Calculations on tetragonal BaCd<sub>2</sub>In<sub>2</sub> in I4/mmm, No. 139 with r²SCAN yield a planar-surface α<sub>s</sub> of 36 %, a plasmonic quality factor −ε<sub>1</sub>/ε<sub>2</sub> at 300 nm of 0.72, a reflectance at 300 nm of 59 %, a visible light transmittance of a film 10 nm thick of 31 % and a ΔR between polarizations at 300 nm of 4 points.
Calculations on Cs2SeI6 in Fm-3m with HSE06 yield a computed smallest direct gap of 1.65 eV.
With r2SCAN+rVV10, we obtain for orthorhombic yttrium tritelluride in Cmcm, No. 63 a ρ<sub>calc</sub> of 6.53 g/cm^3, a signed distance to the hull of all other phases (positive above) of -21 meV per atom, a cohesion energy of 4.05 eV/atom and a D(E<sub>F</sub>) of 0.20 per eV per atom.
Calculations on NaIO3·H2O in P1 with HSE06 yield a computed smallest direct gap of 4.65 eV.
With r²SCAN, we obtain for orthorhombic LiGe in Cmcm, No. 63 a mean atomic volume of 17.0 Å³/atom. Experimentally, LiGe (I41/a) has a volume of 17.23 Å³/atom (293 K, diffraction).
Calculations on monoclinic Zr<sub>4</sub>TiNb<sub>5</sub>Al<sub>2</sub> in Pm, No. 6 with r²SCAN yield an enthalpy of formation of -0.16 eV/atom.
With a learned potential, harmonic, on a structure that the potential relaxed and DFT didn't, we obtain for CaSiO3 in Cmcm a frequency of the softest zone-centre optic mode with a machine-learning interatomic potential (negative when imaginary) of 92 cm⁻¹, a highest Γ-point phonon frequency without LO-TO splitting (machine-learning potential) of 1192 cm⁻¹, a phonon ω<sub>min</sub> over cell-doubling q (ML potential, < 0 if imaginary) of 74 cm⁻¹, a most negative phonon frequency (MLIP, 0 if no imaginary modes) of 0 cm⁻¹, an upper limit of the phonon spectrum predicted by an ML potential of 1201 cm⁻¹ and an average phonon frequency from a machine-learning interatomic potential of 459 cm⁻¹.
Calculations on tetragonal CsBa<sub>2</sub>Nb<sub>4</sub>N<sub>8</sub> in I4/mmm, No. 139 with r²SCAN yield a mean atomic volume of 18.1 Å³/atom.
Calculations on imiterite Ag<sub>2</sub>HgS<sub>2</sub> (temperature: 300) with Boltzmann equation in r2SCAN yield a mean phonon thermal conductivity at room temperature calculated with the r2SCAN functional of 0.50 W m⁻¹ K⁻¹, a lowest directional κ<sub>L</sub> at room temperature (r2SCAN, phonon BTE) of 0.45 W m⁻¹ K⁻¹, a r2SCAN Boltzmann-transport lattice thermal conductivity anisotropy (highest/lowest direction) at room temperature of 1.18, a r2SCAN BTE mode-averaged phonon linewidth normalized by frequency at room temperature of 7.7 % and a relative coherence contribution to the lattice thermal conductivity at room temperature (BTE, r2SCAN) of 29 %.
Calculations on Sr2YVO6 in P21/c with r²SCAN yield a static dielectric constant κ of 73.2.
With r²SCAN, we obtain for orthorhombic LiBa<sub>2</sub>NF<sub>2</sub> in Immm, No. 71 a net spin moment of 0.00 μB/atom.
With HSE06, we obtain for rhombohedral sodium azide a computed smallest direct gap of 5.81 eV.
With r2SCAN+rVV10, we obtain for BaHf(BO3)2 in R-3 a net spin moment of 0.00 μB/atom.
With PBEsol, we obtain for cubic Zr<sub>6</sub>PbSn in Pm-3, No. 200 a ρ<sub>calc</sub> of 8.30 g/cm^3 and a D(E<sub>F</sub>) of 1.61 per eV per atom.
Calculations on tetragonal BePdS<sub>2</sub> in P4<sub>2</sub>/mmc, No. 131 with a calculation of effective masses (r2SCAN on HSE06's structure, without spin-orbit coupling) yield a depth of the highest opposite-spin valence state below the valence band maximum of 0.00 eV.
Calculations on hexagonal Ce<sub>3</sub>MgAlS<sub>7</sub> in P6<sub>3</sub>, No. 173 with r²SCAN yield an enthalpy of formation of -2.08 eV/atom.